Benchmark for C6H5NS4 (P21/c)

### Volume
| source | value | notes |
|---|---|---|
| experiment | 14.33 Å³/atom | 295 K, diffraction |
| r2SCAN+rVV10 | 13.25 Å³/atom | calculated |